DFT results

LaAgAl₂ (R3̄m) by GGA-PBEsol → calculated band-gap energy 0.00 eV
Sb₂O₃ (P3̄c1) by r2SCAN+rVV10 → calculated band-gap energy 2.42 eV; vs experimental value: Sb2O3 (Fd-3m): optical gap = 4.0 eV (roughly, for indirect transitions, at an unstated temperature, by optical measurements)
Rb₄Ta₃SbO₁₂ (C2) by G0W0 with spin-orbit coupling → calculated band-gap energy 5.85 eV
CuAlSi₂As₄ (I4̄) by DD-r2SCANH with spin-orbit coupling → calculated band-gap energy 1.36 eV
BaAuTeF (P4/nmm) by HSE06 hybrid DFT → calculated band-gap energy 1.46 eV
Rb₆CdBr₈F₃₂ (P222) by r2SCAN+rVV10 → calculated band-gap energy 3.32 eV
Li₅O(OH)₃ (Ama2) by r2SCAN meta-GGA → calculated band-gap energy 4.56 eV
NbBi₄ (P4/mcc) by GGA-PBE → calculated band-gap energy 0.00 eV
Ti2AlC MAX phase (P63/mmc) by GGA-PBEsol → calculated band-gap energy 0.00 eV; vs experimental value: band gap = 0 eV (MAX phase, a metal, no gap)
MgSc₂Se₄ spinel by HSE06 hybrid DFT → calculated band-gap energy 2.02 eV; vs experimental value: band gap = 2.3 eV (powder, optical absorption)
CsNbB₂O₆ (Cm) by DD-r2SCANH with spin-orbit coupling → calculated band-gap energy 6.44 eV
Cd₆Ti₆TeO₂₀ (P1) by HSE06 hybrid DFT → calculated band-gap energy 3.34 eV
Ca₂NbN₃ (P1̄) by evGW0 → calculated band-gap energy 2.11 eV
Cd₆PdO₈ (Fm3̄m) by HSE06 hybrid DFT → calculated band-gap energy 1.51 eV
Ag₂GaSe₂I (I4̄m2) by HSE06 hybrid DFT → calculated band-gap energy 0.99 eV
La4PdTl12 (I4/mmm) by r2SCAN meta-GGA → calculated band-gap energy 0.00 eV
Hg₃ScOF₇ (P3m1) by GW (G0W0@r2SCAN) → calculated band-gap energy 3.51 eV
WAl3B8 (R-3m) by r2SCAN meta-GGA → calculated band-gap energy 0.00 eV
ordered Zr₀.₇₅Ti₀.₂₅O₂ (I4̄2m) by DD-r2SCANH with spin-orbit coupling → calculated band-gap energy 5.64 eV
AuSiAs (Cc) by optB86b-vdW → calculated band-gap energy 0.29 eV
Nd₄N₃S (Pm3̄m) by r2SCAN+rVV10 (remark: 4f levels left out) → calculated band-gap energy 0.00 eV
Cd₃AsI₃ (Pm) by HSE06 hybrid DFT → calculated band-gap energy 1.85 eV
KGeSiH (P3̄m1) by HSE06 hybrid DFT → calculated band-gap energy 2.22 eV
H₈Si₇O₃F₆ (P1) by HSE06 hybrid DFT → calculated band-gap energy 3.98 eV